Calculated properties

* Sr2TaNO3 (Immm), -1.5% biaxial strain in the (001) plane: r2SCAN energy relative to the unstrained structure 7.605 meV atom⁻¹, half-trace of the in-plane stress tensor (compression negative) -5.454 GPa
* Cd2Pb2Se3Te (P3m1, #156): WC median photon energy hν for optical transitions 3.734 eV
* Pb2Cd3SeTe4 (I4mm, #107), under 1.5 GPa pressure: r2SCAN lattice parameter a 4.384 angstrom, c-axis lattice parameter 30.28 angstrom, theoretical density 7.652 g cm⁻³, average nearest-neighbor distance ⟨dNN⟩ 2.941 angstrom, distance from tellurium to the closest atom in its first coordination shell 2.851 angstrom, maximum first-shell bond length around tellurium 3.213 angstrom
* Ca4Sb2S (I-42d, #122), (001) in-plane biaxial strain of -0.5%: HSE06 theoretical direct gap Eg,dir 1.694 eV, energy relative to the unstrained structure 0.500 meV atom⁻¹, half-trace of the in-plane stress tensor (compression negative) -0.500 GPa
* C6H11NO2 (P-1, #2), uniaxial [010] strain of +1.5%: r2SCAN+D3(BJ) energy relative to the unstrained structure 0.112 meV atom⁻¹
* ZrTi2VC4 (C2/m, #12), -3.6% biaxial strain in (001), no Poisson relaxation: r2SCAN energy relative to the unstrained structure 61.33 meV atom⁻¹, half-trace of the in-plane stress tensor (compression negative) -27.84 GPa
* Pd7Al (P-1, #2): r2SCAN theoretical density 10.90 g cm⁻³, average nearest-neighbor distance ⟨dNN⟩ 2.708 angstrom, lattice parameter a 4.757 angstrom, b-axis length 4.757 angstrom, c-axis lattice parameter 5.520 angstrom, average distance from the Pd site to its 12 nearest neighbors 2.752 angstrom
* C4H5N3O2 (P1, #1), under 6 GPa pressure: HSE06+D3 theoretical direct gap Eg,dir 2.961 eV, hole conductivity effective mass (directional harmonic mean) 1.357 m0
* Mn2Fe5Co (P3m1, #156): SevenNet-l3i5 (machine-learned potential) G_Hill 105.5 GPa, isotropic Young's modulus in the Voigt–Reuss–Hill (VRH) scheme 272.8 GPa, c11 382.8 GPa, c12 206.8 GPa, c13 87.92 GPa, c33 448.2 GPa
* D023 MnPd3 (I4/mmm, #139), (001) in-plane biaxial strain of -3%: SevenNet-0 (machine-learned potential) volume per atom 15 A^3/atom [observed: unstrained MnPd3 (I4/mmm): volume = 14.83 Å³/atom (diffraction)]
* MgPd5Ga2 (I4/mmm, #139): r2SCAN+rVV10 formation energy -0.6 eV/atom
* hafnon (hafnium silicate), uniaxial [001] strain of -1%: GLLB-SC hole conductivity effective mass (directional harmonic mean) 2.560 m0
* Zr2NiPd (Pmc21, #26): r2SCAN theoretical density 8.089 g cm⁻³, average nearest-neighbor distance ⟨dNN⟩ 2.691 angstrom, lattice parameter a 4.284 angstrom, b-axis length 5.291 angstrom, c-axis lattice parameter 6.296 angstrom, average distance from the Pd site to its 9 nearest neighbors 2.777 angstrom
* NbIr2Al6 (Fmmm, #69): mBEEF formation energy -0.6 eV/atom
* Fe5CoNi (R3m, #160): r2SCAN (remark: doubtful) formation energy 0.1 eV/atom
* ZnGeP2 (zinc germanium phosphide) (Pmm2, #25): SevenNet-l3i5 (machine-learned potential) volume per atom 20 A^3/atom [observed: ZnGeP2 (I-42d): volume = 20.05 Å³/atom (diffraction)]